CuAu-ordered CuInS2 (P-4m2), -1% uniaxial strain along [100]
functional: HSE03
calculated band gap: 0.97 eV
lab value: unstrained CuInS2 (phase not stated): band gap = 1.55 eV (77 K)

TiBiFe₂O₆ (R3, #146), biaxial ε∥ = +4.5%, (0001) plane
functional: GGA-PBE
net magnetic moment: 0.00 μB/atom

In₂GaSe₃ (C2/m, #12)
functional: PBE+D3(BJ)
shortest distance from In to its first shell of neighbours: 2.676 Å
longest distance from In to its first shell of neighbours: 2.740 Å

B6P (R-3m)
functional: r²SCAN
mean electron effective mass: 0.36 m_e

Ga₂AlN₃ (P3m1, #156), biaxial ε∥ = +1.5%, (0001) plane
functional: GGA-PBEsol
strain normal to the (0001) plane: -0.614 %

Ba₂RuSnO₆ (P4/mmm, #123), biaxial ε∥ = -1%, (001) plane
functional: GGA-PBEsol
remark: doubtful
net magnetic moment: 0.03 μB/atom

bromargyrite (AgBr)
functional: DFT-LDA
volume: 21.8 Å³/atom
lab value: volume = 24.04 Å³/atom (diffraction)

YRu₃Si₂ (P6/mmm, #191)
functional: DFT-LDA
volume: 15.5 Å³/atom

GeBi4Te7 (P-3m1)
functional: DFT-LDA
volume: 31.5 Å³/atom

ScYAlN₃ (P3m1, #156)
functional: GGA-PBEsol
shear modulus (Hill average): 122.8 GPa
Young's modulus (Hill average): 306.5 GPa
elastic constant C11: 372.0 GPa
elastic constant C12: 131.2 GPa
elastic constant C13: 97.90 GPa

LiBaV2O6 (P4/mmm)
functional: PBE+U
net magnetic moment: 0.10 μB/atom

InGaAlAs₃ (P3m1, #156)
functional: GW (G₀W₀@PBE)
calculated band gap: 0.63 eV